{"formula": "V5Mo", "sg": "P4/mmm, #123", "xc": "r2SCAN", "average volume per atom [A^3/atom]": 14}
{"formula": "Si7Ge9", "sg": "P3m1, #156", "xc": "GFN1-xTB (tight binding)", "remark": "without LO-TO splitting", "highest phonon wavenumber at q = 0 (without LO–TO splitting) [cm^-1]": 437}
{"formula": "LaCoAl", "sg": "C2/m, #12", "xc": "r2SCAN", "remark": "doubtful", "Drude plasma energy ħω_p averaged over directions [eV]": 2.764}
{"formula": "Zn3Ga3Si2TaO14", "sg": "P321, #150", "xc": "SevenNet-0 (machine-learned potential)", "average volume per atom [A^3/atom]": 12}
{"formula": "2H delafossite silver aluminate", "experiment": "volume 11.09 Å³/atom (diffraction)", "xc": "SCAN+rVV10", "average volume per atom [A^3/atom]": 11}
{"formula": "GaAl2N3", "sg": "P31m", "experiment": "GaAl2N3 (alloy, P63mc): band gap 4.87 eV (film, optical transmittance and reflectance)", "xc": "HLE17", "calculated min. direct gap [eV]": 3.956}
{"formula": "MgTa2Zr", "sg": "P4mm, #99", "case": "using the MgHf2Zr cell parameters", "xc": "HSE06", "D(E) averaged from about 0.2 eV below to about 0.2 eV above EF [states/eV per atom]": 0.852, "Fermi velocity averaged over the Fermi surface [10⁵ m/s]": 2.860}
{"formula": "BaAu2SnS2Se2", "sg": "C2, #5", "xc": "r2SCAN", "bulk modulus B [GPa]": 29}
{"formula": "MgYPdCu", "sg": "F-43m, #216", "xc": "LDA", "softest optical mode frequency at q = 0 (negative if unstable) [cm^-1]": 83.47}
{"formula": "molybdenum diarsenide (MoAs2)", "sg": "C2/m, #12", "xc": "r2SCAN", "D(E) averaged from about 0.2 eV below to about 0.2 eV above EF [states/eV per atom]": 0.329, "Voigt–Reuss–Hill shear modulus [GPa]": 95.47, "E_VRH [GPa]": 236.4, "ν (Hill average)": 0.238, "isotropic aggregate VP [km s⁻¹]": 5.886, "polycrystalline shear wave velocity [km s⁻¹]": 3.452}
{"formula": "VAu2", "sg": "Immm, #71", "xc": "PBEsol", "remark": "not the ground state", "D(E) averaged from about 0.2 eV below to about 0.2 eV above EF [states/eV per atom]": 1.098, "Fermi velocity averaged over the Fermi surface [10⁵ m/s]": 2.166, "electron spin polarization in an energy window around EF [%]": 70.68, "Voigt–Reuss–Hill shear modulus [GPa]": 45.11, "E_VRH [GPa]": 124.4, "largest local magnetic moment (spin contribution) [μ_B]": 1.537}
{"formula": "black phosphorus", "case": "uniaxially strained by -1.5% along [100]", "experiment": "unstrained P (orthorhombic A17 black phosphorus, Cmce): highest zone-centre phonon 467 cm⁻¹ (Raman)", "xc": "LDA", "remark": "without LO-TO splitting", "highest phonon wavenumber at q = 0 (without LO–TO splitting) [cm^-1]": 475}